Computed values

formula	space group	theory	shear modulus μ [GPa]	Young's modulus E [GPa]	Poisson's ratio ν	mass per unit volume [g/cm³]	bulk modulus B [GPa]	AU	experiment
monoclinic dicalcium magnesium disilicate	P21/c	r²SCAN	44.3	109	0.23	3.07	59.0	0.74	Ca2MgSi2O7 (P-421m): bulk modulus 99 GPa (powder, synchrotron X-ray diffraction below about 1.7 GPa); Ca2MgSi2O7 (akermanite, P-421m): density 2.944 g/cm³ (from X-ray cell)
tetragonal Zr5AlPb2	I4/mcm	r²SCAN	55.5	142	0.28	8.33	106	0.14	-